Calculated properties

Calculations on Fe2Si in P4/mmm, no. 123 (FM ordering) with r²SCAN yield a total magnetic moment per atom of 0.93 μB per atom.

With PET-OMat-S (machine-learned potential), we obtain for Cs2BaCd2Se4 in C2/m, no. 12 an average volume per atom of 37.0 Å^3/atom.

With PBEsol, we obtain for Ta2AuNiCu2In2 in P-4m2 an elastic stiffness constant C33 of 191.1 GPa, an elastic stiffness constant C44 of 77.25 GPa, an isotropic Poisson ratio (VRH) of 0.388, a polycrystalline longitudinal elastic wave velocity vl of 4.189 km s⁻¹, a polycrystalline shear wave velocity of 1.794 km s⁻¹ and an elastic Debye temperature θD of 241.3 K.

With MS-B86bl, we obtain for SiC in P-4m2, no. 115 an average volume per atom of 10.6 Å^3/atom. In the lab, SiC (R3m) shows a volume of 10.35 Å³/atom (diffraction).

With TASK, we obtain for Ga4Al3N2As5 in Imm2, no. 44 (remark: doubtful) a direction-averaged hole mass mh (harmonic mean) of 0.238 mₑ.

Calculations on La2Pt3Ag3 in Amm2 (+3.6% biaxial strain in the (001) plane) with r2SCAN+rVV10 yield a near-Fermi-level density of states (DOS, window half-width ≈ 0.2 eV) of 0.473 states/eV per atom.

Calculations on Li4Pd2GaAl in P-6m2, no. 187 with PET-OMat-S (machine-learned potential) yield an average volume per atom of 16.3 Å^3/atom.

With rVV10, we obtain for C11H17NO3 in P1, no. 1 (uniaxially strained by -1.5% along [001]) an average volume per atom of 8.2 Å^3/atom. In the lab, unstrained C11H17NO3 (P1) shows a volume of 8.79 Å³/atom (150 K, diffraction).

With PBEsol, we obtain for Mn3Rh in P-4m2, no. 115 (+5.4% shear deformation between [001] and [110]) a near-Fermi-level density of states (DOS, window half-width ≈ 0.4 eV) of 1.105 states/eV per atom, a max. atomic spin moment ms of 2.040 μ_B, a strain energy Es of 17.14 meV atom⁻¹ and a tangential stress of 8.558 GPa. Experiment gives unstrained Mn3Rh (phase not stated) an ordered moment of 3.6 μB (for Mn, 77 K, neutron diffraction).

Calculations on Cu2ZnSiS2Se2 in Fmm2 (at 8 GPa) with LDA yield a calculated minimum direct energy gap of 1.292 eV.

Calculations on YAuOS in Cmme (+2% biaxial strain in the (001) plane) with PBEsol (remark: doubtful) yield an effective mass of electrons of 0.20 mₑ.

With PET-OMAD-S (machine-learned potential), we obtain for Sc5P4S in I4/mmm, no. 139 an average volume per atom of 17.9 Å^3/atom.